When CoNiCu (P4/nmm) is calculated with EAM (force field), the atomic volume is 11.3 Å³/atom.
In the lab, unstrained Si (Fd-3m) shows a volume of 20.02 Å³/atom (diffraction). We ran DFT (LDA) on lonsdaleite Si (under biaxial strain of -1.2% in the (11-20) plane) and found that its atomic volume is 19.3 Å³/atom.
We ran DFT-r2SCAN on Cs2InCl5 (#123) and found that its atomic volume is 36.0 Å³/atom.
We ran PBEsol+SOC on UBi2O6 (#164) (under biaxial strain of +3% in the (0001) plane) and found that its atomic volume is 14.1 Å³/atom.
When SrCu4P3 (#123) is calculated with MS-PBEl, the atomic volume is 15.3 Å³/atom.
We ran DFT (LDA) on Zn3S2Se (#186) (2 GPa) and found that its atomic volume is 19.5 Å³/atom.
We ran r2SCAN+rVV10 on ZrPtSe2Te2 (#164) and found that its atomic volume is 25.4 Å³/atom.
When Hf4Mn (#72) is calculated with DFT-PBEsol, the atomic volume is 19.5 Å³/atom.
We ran PET-OMat-S (machine-learned potential) on La2V2Si3 (C2/m) and found that its atomic volume is 22.8 Å³/atom.
In the lab, unstrained YGa (Cmcm) shows a volume of 23.79 Å³/atom (diffraction). We ran HSE12s on YGa (Cmcm) (+1% uniaxial strain along [100]) and found that its atomic volume is 24.3 Å³/atom.
We ran DFT-HSE06 on BaBe2CdB2O6F2 (#147) and found that its atomic volume is 10.9 Å³/atom.
When GaB4N2P3 (#160) is calculated with rev-vdW-DF2, the atomic volume is 10.9 Å³/atom.
We ran DFT-r2SCAN on Ga4Al3PAs6 (#160) and found that its atomic volume is 22.4 Å³/atom.
We ran DFT-PBEsol on Mg2SnSiN4 (#121) (uniaxially strained by +1% along [001]) and found that its atomic volume is 12.1 Å³/atom.
We ran DFT-r2SCAN on Ru5Si3 (#65) and found that its atomic volume is 12.9 Å³/atom.
We ran DFT-r2SCAN on TaNiGa (#189) and found that its atomic volume is 14.1 Å³/atom.
When Ca2Mg2AgAu3Zn2 (#5) is calculated with DFT-PBEsol, the atomic volume is 20.4 Å³/atom.
When CsFe2As2 (#139) is calculated with DFT-PBEsol, the atomic volume is 20.8 Å³/atom.
We ran DFT-HSE06 on TaW2Mo13 (#123) and found that its atomic volume is 15.6 Å³/atom.
We ran DFT-r2SCAN on Sr2Cu2Al (R-3m) and found that its atomic volume is 29.3 Å³/atom.
We ran SevenNet-l3i5 (machine-learned potential) on KBrF6 (R-3m) and found that its atomic volume is 17.0 Å³/atom.
When NbPt4Se8Te2 (P3m1) (+1.6% biaxial strain in the (0001) plane) is calculated with r2SCAN+D3(BJ), the atomic volume is 22.5 Å³/atom.
We ran DFT-r2SCAN on Sn2Ge3Se5 (Immm) and found that its atomic volume is 24.2 Å³/atom.
When MgZr3C (#221) is calculated with MACE-MPA-0 (machine-learned potential), the atomic volume is 19.4 Å³/atom.